Q: What does OFR2 give for shandite Co3S2Sn2?
A: The lattice parameter along the a axis is 5.326 Å and the lattice constant c is 12.973 Å.
In experiments on Co3S2Sn2 (R-3m), a = 5.375 Å (shandite, X-ray diffraction).

Q: What does vdW-DF2 give for rock-salt BaS (space group Fm-3m)?
A: The lattice parameter along the a axis is 6.539 Å.
Experimentally, it has a = 6.39 Å (rock salt).

Task: estimate the HSEsol result for barite-type lead(II) sulfate.
Answer: lattice parameter along the a axis 8.400 Å, b-axis lattice constant 5.385 Å and lattice constant c 6.940 Å
When it is measured, a = 8.48 Å (synchrotron powder XRD, on the paper's own axes).

Q: What does BLYP give for BiSbSe2Te (space group No. 160) (remark: it relaxed far from the starting structure)?
A: The lattice parameter along the a axis is 4.326 Å and the lattice constant c is 45.564 Å.
As measured, it has a = 4.16, c = 29.41 Å (powder XRD of crushed crystals).

Q: What does r²SCANh give for ZB indium(III) phosphide?
A: The lattice parameter along the a axis is 5.893 Å.
Measurements on InP (F-43m) find a = 5.86 Å (cubic).

Q: What does BEEF-vdW give for K2SiO3 (potassium metasilicate) (space group No. 14)?
A: The lattice parameter along the a axis is 6.371 Å, the b-axis lattice constant is 13.088 Å, the lattice constant c is 16.020 Å and the ∠(a, c) is 107.49 degrees.

Task: estimate the AM05 result for GdSi (gadolinium monosilicide) (space group No. 62).
Answer: lattice parameter along the a axis 7.913 Å, b-axis lattice constant 3.825 Å and lattice constant c 5.698 Å
Experiment gives GdSi (Pnma) a = 7.973, b = 3.858, c = 5.753 Å (diffraction, on the paper's own axes).

Task: estimate the PBEsol result for Ba6BiB3S12 (space group P21/c).
Answer: lattice parameter along the a axis 12.767 Å, b-axis lattice constant 20.934 Å, lattice constant c 8.254 Å and ∠(a, c) 101.49 degrees

Q: What does revPBE give for B6Na3O13V (space group No. 19) (remark: it relaxed far from the starting structure)?
A: The lattice parameter along the a axis is 7.872 Å, the b-axis lattice constant is 10.449 Å and the lattice constant c is 13.217 Å.
As measured, it has a = 7.736, b = 10.188, c = 12.57 Å (273 K, diffraction, on the paper's own axes).

Q: What does r²SCAN+D3 give for In2S6Zn3 (space group No. 156)?
A: The lattice parameter along the a axis is 3.856 Å and the lattice constant c is 18.131 Å.
As measured, it has a = 3.87, c = 18.9 Å (X-ray diffraction).

Q: What does PBEsol give for inverse Heusler Fe2CoSi (space group F-43m)?
A: The lattice parameter along the a axis is 5.533 Å.
Measurements on it find a = 5.64 Å (polycrystal, 295 K, powder X-ray diffraction).

Q: What does revPBE+D3 give for Ga2Y (space group No. 191)?
A: The lattice parameter along the a axis is 4.185 Å and the lattice constant c is 3.970 Å.
Experiment gives it a = 4.197, c = 4.094 Å (polycrystal, powder X-ray diffraction).

Q: What does r²SCANh give for LiN3 (space group C2/m)?
A: The lattice parameter along the a axis is 5.533 Å, the b-axis lattice constant is 3.296 Å, the lattice constant c is 4.838 Å and the ∠(a, c) is 105.07 degrees.
As measured, it has a = 5.627, b = 3.319, c = 4.979 Å (on the paper's own axes).

Task: estimate the PBE0 result for Eu3In2P4 (space group No. 58).
Answer: lattice parameter along the a axis 6.842 Å, b-axis lattice constant 16.079 Å and lattice constant c 4.270 Å
As measured, it has a = 6.699, b = 16.097, c = 4.271 Å (90 K, diffraction, on the paper's own axes).

Q: What does B3LYP give for GeRu2V (space group No. 225)?
A: The lattice parameter along the a axis is 6.047 Å.

Task: estimate the RPBE result for zincblende aluminium phosphide.
Answer: lattice parameter along the a axis 5.544 Å
In experiments on AlP (F-43m), a = 5.463 Å (cubic).

Task: estimate the rVV10 result for double hexagonal close-packed lanthanum.
Answer: lattice parameter along the a axis 3.791 Å and lattice constant c 12.166 Å
In experiments on La (P63/mmc), a = 3.77 Å (hex, 298 K).

Task: estimate the BEEF-vdW result for Co2Na7O6 (space group No. 15).
Answer: lattice parameter along the a axis 14.872 Å, b-axis lattice constant 5.818 Å, lattice constant c 10.658 Å and ∠(a, c) 105.19 degrees

Q: What does PBE+D3 give for CaNb2O6 (space group Pbcn)?
A: The lattice parameter along the a axis is 14.998 Å, the b-axis lattice constant is 5.799 Å and the lattice constant c is 5.220 Å.
Experiment gives CaNb2O6 (Pbcn) a = 14.986, b = 5.748, c = 5.225 Å (powder, X-ray diffraction, on the paper's own axes).

Q: What does r²SCAN0 give for Cr2K3P3S12 (space group No. 14) (remark: it relaxed far from the starting structure)?
A: The lattice parameter along the a axis is 9.889 Å, the b-axis lattice constant is 12.439 Å, the lattice constant c is 19.391 Å and the ∠(a, c) is 113.74 degrees.

Task: estimate the vdW-DF3-opt2 result for Tl2S (space group R3).
Answer: lattice parameter along the a axis 12.338 Å and lattice constant c 18.152 Å
In experiments on it, a = 12.12, c = 18.175 Å (carlinite).

Task: estimate the optB86b-vdW result for B2 zirconium cobalt.
Answer: lattice parameter along the a axis 3.165 Å
In experiments on it, a = 3.196 Å (X-ray diffraction).

Task: estimate the vdW-DF2 result for infinite-layer LaNiO2.
Answer: lattice parameter along the a axis 4.072 Å and lattice constant c 3.447 Å
Experimentally, it has a = 3.958, c = 3.363 Å (infinite-layer tetragonal, 300 K, powder XRD).

Task: estimate the LAK result for ZrCl4 (zirconium(IV) chloride) (space group No. 13).
Answer: lattice parameter along the a axis 6.331 Å, b-axis lattice constant 7.390 Å, lattice constant c 6.291 Å and ∠(a, c) 109.47 degrees
Measurements on it find a = 6.361, b = 7.407, c = 6.256 Å (X-ray diffraction, on the paper's own axes).